With HSE06 hybrid DFT, we obtain for an atomically thin sheet of Janus SnSSe (space group P3m1) (2-layer-thick film) a computed electronic band gap of 1.5 eV. Experiment gives SnSSe (alloy, P-3m1) a band gap of 1.59 eV (nanostructure, diffuse reflectance).